Simulation summary

Ag1 Ga3 P2 Se2 in P$\bar{4}$m2 was studied in LDA, where its V/N equals 22 Å3/atom.
Within PET-MAD-S 1.6+D3(BJ) (machine-learned potential), S2 Sb2 Se1 in R$\bar{3}$m (-0.75% biaxial strain in the (0001) plane) is found to have a V/N of 25 Å3/atom.
Al2 Bi3 In3 P2 in R3m was studied in HSE06, where its V/N equals 30 Å3/atom.
Within PET-OMat-S (machine-learned potential), Al1 Zn3 in R$\bar{3}$m is found to have a V/N of 16 Å3/atom.
Within HSE06, Be1 Hg1 Mg1 S3 in Imm2 is found to have a V/N of 21 Å3/atom.
ordered AlAs$_{0.5}$P$_{0.5}$ in R3m was studied in PBEsol, where its V/N equals 22 Å3/atom.
ordered Si$_{0.1}$Ge$_{0.9}$ in I$\bar{4}$m2 (-1.6% uniaxial strain along [110]) was studied in PBEsol, where its V/N equals 22 Å3/atom.
Within HSE12, Mg3HgSe2Te2 in P3m1 is found to have a V/N of 30 Å3/atom.
Within LDA, ordered ZnGa$_{0.5}$Al$_{0.5}$ in C2/m (at 16 GPa) is found to have a V/N of 13 Å3/atom.
Within HSE06, L12 FePd$_3$ (at 2.5 GPa) is found to have a V/N of 14 Å3/atom.
Cd1 Ga1 Zr4 in I422 was studied in r2SCAN, where its V/N equals 21 Å3/atom.
Bi1 Hf1 Ti2 in P4/mmm was studied in HSE06, where its V/N equals 20 Å3/atom.
Within PBEsol, ordered Ge$_{0.5}$Si$_{2.5}$C in P3m1 is found to have a V/N of 15 Å3/atom.
ordered PTeSe$_{0.5}$S$_{0.5}$ in P$\bar{1}$ was studied in rev-vdW-DF2, where its V/N equals 27 Å3/atom.
Within r2SCAN, C2 Hf1 Sn3 Zr4 in Fmmm is found to have a V/N of 20 Å3/atom.
Within HSE06, Sc3InGaN5 in Imm2 is found to have a V/N of 11 Å3/atom.
Pt2Se3Te in P3m1 (+1% uniaxial strain along [1-100]) was studied in rVV10, where its V/N equals 23 Å3/atom.
Within r2SCAN+D3(BJ), O3 W2 in P6$_3$/mmc is found to have a V/N of 11 Å3/atom.
SnSiGe2 in Pm (+2% uniaxial strain along [010]) was studied in HSE06, where its V/N equals 25 Å3/atom.
LiPbSb in P4/nmm was studied in mBEEF, where its V/N equals 25 Å3/atom.
Within LDA, S2 Si1 in Pnnm is found to have a V/N of 16 Å3/atom. In experiments on S2 Si1 (I-42d), the volume is 21.34 Å³/atom (diffraction).
Br2 Cs2 I2 Pt1 in Pmm2 was studied in SevenNet-0 (machine-learned potential), where its V/N equals 48 Å3/atom.
Cd1 O1 in R3m (+1% uniaxial strain along [0001]) was studied in HSE06, where its V/N equals 16 Å3/atom. As measured, unstrained Cd1 O1 (Fm-3m) has a volume of 12.94 Å³/atom (diffraction).
Within LDA, Mg1 Rh1 Zr2 in P4mm (at 6 GPa) is found to have a V/N of 18 Å3/atom.